DFT results

## SrZrO3 (Pnma)
PBEsol results
unit-cell edge length a: 5.821 Å
b-axis lattice constant: 8.172 Å
lattice parameter c: 5.766 Å
density: 5.493 g/cm3
average distance from each atom to its closest neighbor: 2.176 Å
shortest interatomic distance d_min: 2.094 Å
experiment: a = 5.811, b = 8.196, c = 5.791 Å (diffraction, on the paper's own axes), density 5.48 g/cm³

## ordered Ga0.6Al0.4P0.8As0.2 (0 1 0) (Cm, no. 8), 3.9 Å slab
PBEsol results
surface energy σ: 0.71 J/m2

## RhO2 (P42/mnm), neutral H interstitial, 24-atom cell
PBE results
electronic DOS in a window of about ±0.4 eV centered on the Fermi energy: 0.535 states/eV per atom

## NiCuAl (I4mm)
PW91 results
electronic DOS in a window of about ±0.4 eV centered on the Fermi energy: 0.431 states/eV per atom

## ordered PbS0.8Te0.2 (0 1 0) (C2/m, no. 12), 6.5 Å slab
r2SCAN results
ionization potential (IP): 4.59 eV

## ordered AlP0.5As0.5 (R3m, no. 160)
AM05 results
remark: doubtful: it includes the strain energy of another functional's geometry
formation energy from the elements: -0.46 eV/atom

## Hg7Se2Te5 (Cm)
r2SCAN results
density: 7.723 g/cm3
average distance from each atom to its closest neighbor: 2.763 Å
unit-cell edge length a: 19.85 Å
b-axis lattice constant: 4.583 Å
lattice parameter c: 11.20 Å
β angle of the conventional unit cell: 111.8 °

## TaSSe, point defect Cl_S in a sheet, 1 of 12 replaced
r2SCAN+rVV10+SOC results
remark: doubtful: it includes the strain energy of another functional's geometry
substitution energy: -0.69 eV

## galena (lead monosulfide)
PBE results
unit-cell edge length a: 6.006 Å
experiment: a = 5.92 Å (galena)

## ScVSi2 (1 0 0) (Pmn2_1, no. 31), 5.4 Å slab
optB88-vdW results
remark: doubtful: it includes the strain energy of another functional's geometry
surface energy σ: 1.73 J/m2

## CeNi2Ge2 (I4/mmm), (100) surface, 4.1 Å film
PBEsol results
surface energy σ: 1.53 J/m2

## SnBiSbS4 (R3m), sheet, 2 layers
GLLB-SC results
calculated lowest direct band-gap energy E_dir: 1.158 eV